crystal; symmetry; system; functional; remark; result; experimental value
BaSnHfTiO6; No. 216; -; MACE-MPA-0+D3(BJ) (machine-learned potential); without LO-TO splitting; ω_max(Γ) 787 cm⁻¹; -
Al4SnSiO10; Amm2; -; GGA-PBEsol; -; "cell parameter a 9.647 angstrom; lattice parameter b 3.582 angstrom; cell parameter along the c axis 9.399 angstrom; ρ 4.241 g cm⁻³; avg. NN distance rNN 1.831 angstrom"; -
TiRuO4; P21/c; at 5 GPa; GGA-PBE; -; "electronic DOS in a window of about ±0.4 eV centered on the Fermi energy 0.629 states/eV per atom; electron spin polarization in an energy window around EF -14.88 %; largest local spin magnetic moment μ_spin 0.309 μB"; -
PbCl2; No. 225; -; HSE; -; calculated band gap Eg 4.4 eV; PbCl2 (orthorhombic, Pnma): band gap = 4.88 eV (298 K)
BaLaFe4O7; No. 186; -; r²SCAN; -; magnetic moment 0.6 μB/atom; -
15R-SiC; -; -; DFT-LDA; -; calculated band gap Eg 1.9 eV; band gap = 3.0 eV (15R, indirect)
VW2Ge3Si3; Cm; -3% biaxial strain in the (001) plane; GGA-PBEsol; -; "electronic DOS in a window of about ±0.2 eV centered on the Fermi energy 0.311 states/eV per atom; strain energy 39.66 meV per atom; average in-plane normal stress (+ tensile, − compressive) -16.20 GPa"; -
Ge2Si; P3m1; +1.5% uniaxial strain along [11-20]; HSE06@PBE; -; calculated band gap Eg 0.8 eV; -
MnFePtNi5; Imma; -; PW91; doubtful: it includes the strain energy of another functional's geometry; energy per atom referenced to the Amm2 atomic arrangement -1.013 meV per atom; -
Ti4NbN5; No. 12; +1% equibiaxial strain in (010); GGA-PBEsol; -; "electronic DOS in a window of about ±0.2 eV centered on the Fermi energy 0.422 states/eV per atom; strain energy 3.295 meV per atom; average in-plane normal stress (+ tensile, − compressive) 5.712 GPa"; -
HfZr3O8; No. 111; -; AM05; doubtful; directionally averaged hole effective mass (harmonic mean) 1.566 m₀; -
GaNbGe2; No. 186; -; GGA-PBE; -; calculated band gap Eg 0.0 eV; -
SrCaAsI; No. 25; +0.5% equibiaxial strain in (001); GGA-PBEsol; -; calculated band gap Eg 0.6 eV; -
La2FeAlO6; No. 148; -; GGA-PBE; -; "ρ 6.625 g cm⁻³; avg. NN distance rNN 2.032 angstrom; cell parameter a 5.488 angstrom; cell parameter along the c axis 13.17 angstrom; average nearest-neighbor distance at the 6-coordinate Fe site 1.978 angstrom"; -
ZrSe2; -; ultrathin sheet; GGA-PBEsol; -; "avg. NN distance rNN 2.676 angstrom; thickness between the outermost atoms 3.161 angstrom; cell parameter a 3.741 angstrom; average nearest-neighbor distance at the 3-coordinate Se site 2.676 angstrom"; -
In2GaAlO6; P-6m2; -; GGA-PBE; -; conduction-band effective mass 0.24 m₀; -
4H-GaSe; -; +0.5% [11-20] uniaxial strain; DFT-LDA; -; directionally averaged hole effective mass (harmonic mean) 0.202 m₀; GaSe (P63mc): hole mass = 1.33 m_e (film, 2 layers, in the basal plane, room-temperature ARPES)
SnSi4C5; No. 160; -; PBE+D3(BJ); -; calculated band gap Eg 0.7 eV; -
C; Fd-3m; -1% uniaxial strain along [110]; r²SCAN; -; "ρ 3.567 g cm⁻³; avg. NN distance rNN 1.532 angstrom; shortest C–neighbor distance in the first coordination shell 1.532 angstrom; maximum distance from C to its first-shell neighbors 1.542 angstrom; average lateral strain 0.060 %"; unstrained C (diamond, Fd-3m): density = 3.52 g/cm³ (natural)
WNbS3Se; -; sheet, -1.5% uniaxial strain in its plane, at right angles to a shortest lattice vector; r²SCAN; -; electronic DOS in a window of about ±0.2 eV centered on the Fermi energy 0.482 states/eV per atom; -
WMoSe2Te2; P-6m2; +0.75% uniaxial strain along [1-100]; PBE+rVV10L; -; conduction-band effective mass 0.47 m₀; -
ScAl2As3; No. 187; -; MS2; doubtful: it includes the strain energy of another functional's geometry; enthalpy of formation -0.6 eV/atom; -
Pb2ZrTiO6; No. 25; -; GGA-PBEsol; without LO-TO splitting; ω_max(Γ) 714 cm⁻¹; -
TiBiLa2O6; No. 146; -; LAK; -; largest local spin magnetic moment μ_spin 0.353 μB; -
L12 MnPt3; No. 221; external pressure of 3 GPa; GGA-PBE; -; lowest optical phonon frequency at Γ (imaginary shown as negative) 119.5 cm⁻¹; -
Ge4SSe2Te; Pm; -; DFT-LDA; doubtful: it includes the strain energy of another functional's geometry; enthalpy of formation -0.2 eV/atom; -
ScAlN2; No. 12; -3% [001] uniaxial strain; GGA-PBEsol; -; "cell parameter a 10.08 angstrom; lattice parameter b 3.046 angstrom; cell parameter along the c axis 5.101 angstrom; ρ 4.301 g cm⁻³; avg. NN distance rNN 2.074 angstrom; shortest N–neighbor distance in the first coordination shell 2.049 angstrom"; -
Te-I; -; +0.8% equibiaxial strain in (0001); rev-vdW-DF2; -; atomic volume 34 Å3/atom; unstrained Te (P3221): volume = 33.77 Å³/atom (diffraction)
GeSi3O8; No. 150; -; PBE0; -; calculated band gap Eg 7.5 eV; -
Fe6NiPt; P4/mmm; -; GGA-PBEsol; -; atomic volume 12 Å3/atom; -
Cd2SeTe; No. 156; -2% [1-100] uniaxial strain; bond-order (force field); -; atomic volume 30 Å3/atom; -
zinc-blende CdS; No. 216; -; PET-OMat-S (machine-learned potential); -; "isotropic aggregate VP 4.125 km s⁻¹; transverse acoustic velocity vT in polycrystalline form 2.002 km s⁻¹; Debye temperature ΘD from the average sound velocity 225.7 K"; "CdS (P63mc): longitudinal speed of sound = 4.25 km/s (single crystal, low temperature, resonant Brillouin scattering), Debye temperature = 215 K (from elastic constants, low-temperature limit, T = 0); CdS (wurtzite, P63mc): transverse speed of sound = 1.84 km/s"